First-principles data

According to PBEsol+D3(BJ), a freestanding sheet of CuO2 (R-3m) (4-layer) has a calculated band gap of 0.00 eV. At the r2SCAN meta-GGA level, a substitutional aluminum impurity at the magnesium site in Mg3Pd2Ag3 (P-62m) (1 of 9 replaced) shows a substitution energy of -0.31 eV. According to HSE06 hybrid DFT, a substitutional lead impurity at the silicon site (next to 3 Ge and 1 Sn) in Sn5Ge4Si3 (P3m1) (1 of 9 replaced) has a calculated gap between filled and empty levels of 0.000 eV. According to HSE06+D3(BJ), a freestanding sheet of HfSeTe (Cm) (2-layer) (remark: doubtful: this k-mesh is coarse for a metal) has an electron affinity of 4.71 eV. At the HSE06 hybrid DFT level, the (010) surface of Ag2MnCr2S6 (C2/m) (15.4 Å slab) shows a surface energy of 0.61 J/m². According to PET-OMat-S (machine-learned potential), a neutral carbon monovacancy in V3SiC (Pnma) (vs. pure elements, 40 atoms/cell) has a formation energy of 1.76 eV. According to MS2, GaAl3AsPSb2 (Cm) (remark: doubtful: it includes the strain energy of another functional's geometry) has a formation energy of -0.36 eV per atom. According to HISS, a substitutional erbium impurity at the niobium site in NbO (Pm-3m) (1 of 12 replaced) has a net spin moment of the cell of 2.506 μB and a largest spin moment on one atom of 2.569 μB. According to GGA-PBEsol, the (110) surface of Zn3S2Se (Cmc21) (7.6 Å film) has a calculated smallest direct gap of 2.496 eV. According to r²SCAN+rVV10, Pd substituting for Al in Co2AlSi2 (P-3m1) (1 in 6) has a density of states within about 0.4 eV of the Fermi level of 0.426 states/eV per atom. At the HSE06 hybrid DFT level, a substitutional copper impurity at the nickel site in Y2NiZn (Fm-3m) (1 of 8 replaced) shows a substitution energy of 0.15 eV. At the r2SCAN meta-GGA level, a neutral boron interstitial defect in ZrTaSi (P4/nmm) (vs. pure elements, 24 atoms/cell) shows a formation energy of 1.05 eV. According to r2SCAN meta-GGA, IrAg2CuAl4 (P3m1) has a lattice constant a of 4.221 Å and a lattice constant c of 8.139 Å. At the r2SCAN meta-GGA level, a substitutional hafnium impurity at the zirconium site in half-Heusler ZrPdGe (1 of 8 replaced) shows a substitution energy of 0.24 eV. According to r²SCAN+D3(BJ), Zr4Sn (Imma) has a density of states within about 0.4 eV of the Fermi level of 1.047 states/eV per atom. According to HSE06 hybrid DFT, a neutral antimony-on-indium antisite in In2GaAl3Sb6 (P-4m2) (calculated in a cell of 24 atoms) has a calculated widest gap near the Fermi level of 0.283 eV and a calculated gap between filled and empty levels of 0.283 eV. As measured, PtS2 (P-3m1) has an optical gap of 1.6 eV (nanostructure, 1 layer). According to sX-LDA, a sheet of PtS2 (P63mc) (1 layer) has a calculated band gap of 2.13 eV. According to r2SCAN meta-GGA, a neutral selenium monovacancy (site 1 of 3) in a sheet of Zr2Se3Te (vs. pure elements, 36 atoms/cell) has a formation energy of 3.21 eV. According to r2SCAN meta-GGA, TiNbO4 (Pmma) has a density of states within about 0.4 eV of the Fermi level of 0.328 states/eV per atom, a spin polarisation near the Fermi level of 73.93 % and a largest spin moment on one atom of 0.327 μB. At the HSE06 hybrid DFT level, the (100) surface of CsK2AsO4 (I-42m) (12.7 Å slab) shows a calculated smallest direct gap of 4.437 eV. At the r²SCAN+SOC level, a neutral nitrogen monovacancy in Hf6NO (R-3) (calculated in a cell of 32 atoms) shows a density of states within about 0.4 eV of the Fermi level of 0.471 states/eV per atom. At the r2SCAN meta-GGA level, a neutral nitrogen-on-aluminum antisite (next to 4 C) in AlNbCN (P3m1) (calculated in a cell of 36 atoms) shows a mean outward shift of the defect site's first shell of neighbours of 0.250 Å and a largest shift of a host atom of 0.569 Å. At the r²SCAN+SOC level, the (010) surface of Ti6VRh5 (Cmmm) (6.4 Å slab) (remark: doubtful: it includes the strain energy of another functional's geometry) shows a surface energy of 1.99 J/m². According to SevenNet-0 (machine-learned potential), the (100) surface of BaGa (I4/mmm) (14.6 Å slab) has a surface energy of 0.35 J/m². According to PBEsol+D3(BJ), B7N5P2 (R3m) has a density of states within about 0.4 eV of the Fermi level of 0.059 states/eV per atom. At the r2SCAN meta-GGA level, Hf5CN4 (C2/m) shows a volume of 11.8 Å³ per atom. According to GGA-PBEsol, the (10-10) surface of AlGeO3 (P-31m) (16.8 Å film) has an ionization potential of 6.64 eV. At the SCAN+rVV10 level, a substitutional chlorine impurity at the oxygen site (site 3 of 3) in KBa3Nb4O12 (P4/mmm) (1 of 24 replaced) shows a density of states within about 0.4 eV of the Fermi level of 0.250 states/eV per atom. At the GGA-PBEsol level, the (100) surface of RuRh3 (I4/mmm) (5.7 Å slab) shows a work function of 5.01 eV. At the HSE06 hybrid DFT level, Ag4Hg2SiGeS6Te2 (Pm) shows a mean distance from Ge to its 3 nearest neighbours of 2.230 Å and a mean distance from Si to its 3 nearest neighbours of 2.135 Å. According to r2SCAN meta-GGA, V2Co5Ni (I4/mmm) (remark: doubtful) has a net magnetic moment of 0.34 μB per atom. According to HISS, the (110) surface of SrLaCoH6 (F-43m) (7.7 Å film) (remark: doubtful) has a net magnetic moment of 0.22 μB per atom.